Calculated properties

Calculations on CaPdZnGe [R3m, No. 160] with DFT-r2SCAN yield a formation energy of -0.55 eV per atom. Calculations on Cs2SnCl4I2 [I4/mmm, No. 139] with PET-OMat-S+D3(BJ) (machine-learned potential) yield a formation energy of -1.64 eV per atom. With DFT-r2SCAN, we obtain for LiBiSSe [R3m] a formation energy of -0.84 eV per atom. Calculations on PbZn4Se2Te3 [R3m] with DFT-r2SCAN yield a formation energy of -0.56 eV per atom. With DFT (LDA), we obtain for Y2GeS [R-3m, No. 166] a formation energy of -1.64 eV per atom. Calculations on ordered Ta0.5Nb0.5Ru3 [P4/mmm, No. 123] with DFT-PBEsol yield a formation energy of -0.15 eV per atom. With optB88-vdW, we obtain for NbIr2Cu [I4/mmm] (remark: doubtful: it includes the strain energy of another functional's geometry) a formation energy of -0.42 eV per atom. Calculations on AuCu I with DFT-HSE06 yield a formation energy of -0.09 eV per atom. Measurements on it find a formation enthalpy of -18 kJ/mol (at 320 K, by liquid tin solution calorimetry). Calculations on Cs2Mg2Si2O7 [P-31m, No. 162] with LAK (remark: doubtful: it includes the strain energy of another functional's geometry) yield a formation energy of -2.60 eV per atom. With DFT (LDA), we obtain for Al2B3N4P [Imm2, No. 44] a formation energy of -1.03 eV per atom. With DFT (LDA), we obtain for CaPd2Sn [P4/mmm] a formation energy of -0.69 eV per atom. With DFT-HSE06, we obtain for Mg2Zn3S2Te3 [R3m] a formation energy of -0.88 eV per atom. Calculations on MoSnS4 [I-4] with DFT-PBEsol yield a formation energy of -0.30 eV per atom. With r2SCAN+D3(BJ), we obtain for lanthanum niobate [Cmc21, No. 36] (remark: doubtful: it includes the strain energy of another functional's geometry) a formation energy of -3.41 eV per atom. With DFT-PBEsol, we obtain for Au2AgZn [P4/mmm, No. 123] a formation energy of -0.16 eV per atom. Calculations on strontium carbonate [R3m, No. 160] with optB88-vdW (remark: doubtful: it includes the strain energy of another functional's geometry) yield a formation energy of -2.58 eV per atom. In experiments on SrCO3 (Pnma), the formation enthalpy is -1235 kJ/mol. With OFR2, we obtain for VZrCrRu [P4mm, No. 99] a formation energy of -0.16 eV per atom. Calculations on Cs4Au2BiSb [Amm2, No. 38] with PBEsol+D3(BJ) yield a formation energy of -0.44 eV per atom. Calculations on NaF2H [P63/mmc] with PET-MAD-S 1.6 (machine-learned potential) yield a formation energy of -2.40 eV per atom. In the lab, NaF2H (R-3m) shows a formation enthalpy of -920.5 kJ/mol (298.15 K, evaluated thermochemical table). Calculations on Ca2Au2AsSb [P3m1, No. 156] with PBEsol+D3 yield a formation energy of -0.87 eV per atom. With DFT-PBEsol, we obtain for half-Heusler NbIrGe a formation energy of -0.62 eV per atom. With r2SCAN+D3(BJ), we obtain for CaZn2Al2Se6 [P1] (remark: doubtful: it includes the strain energy of another functional's geometry) a formation energy of -1.09 eV per atom. With mBEEF, we obtain for Ir2CdGa [P4/mmm, No. 123] a formation energy of -0.10 eV per atom. Calculations on AuCu2PS4 [I-42m, No. 121] with optPBE-vdW yield a formation energy of -0.25 eV per atom. Calculations on TaNiAs [P-62m, No. 189] with MACE-MPA-0 (machine-learned potential) yield a formation energy of -0.35 eV per atom. With DFT (LDA), we obtain for Ca2ZnTe3 [P-3m1, No. 164] a formation energy of -1.10 eV per atom. Calculations on ScAuS2 [P3m1, No. 156] with vdW-DF3-opt1 yield a formation energy of -1.20 eV per atom. Calculations on PbHg4SeTe4 [R3m, No. 160] with optB88-vdW yield a formation energy of -0.17 eV per atom. With MS2, we obtain for PbAg2Se2 [I4/mmm, No. 139] a formation energy of -0.15 eV per atom. With DFT-HSE06, we obtain for Ga4B2PSb5 [P3m1, No. 156] a formation energy of 0.04 eV per atom. With DFT-HSE06, we obtain for Ti6MoWGe4 [C2/m, No. 12] a formation energy of -0.52 eV per atom. Calculations on Cd5MgSSe5 [R3] with DFT-r2SCAN yield a formation energy of -0.89 eV per atom.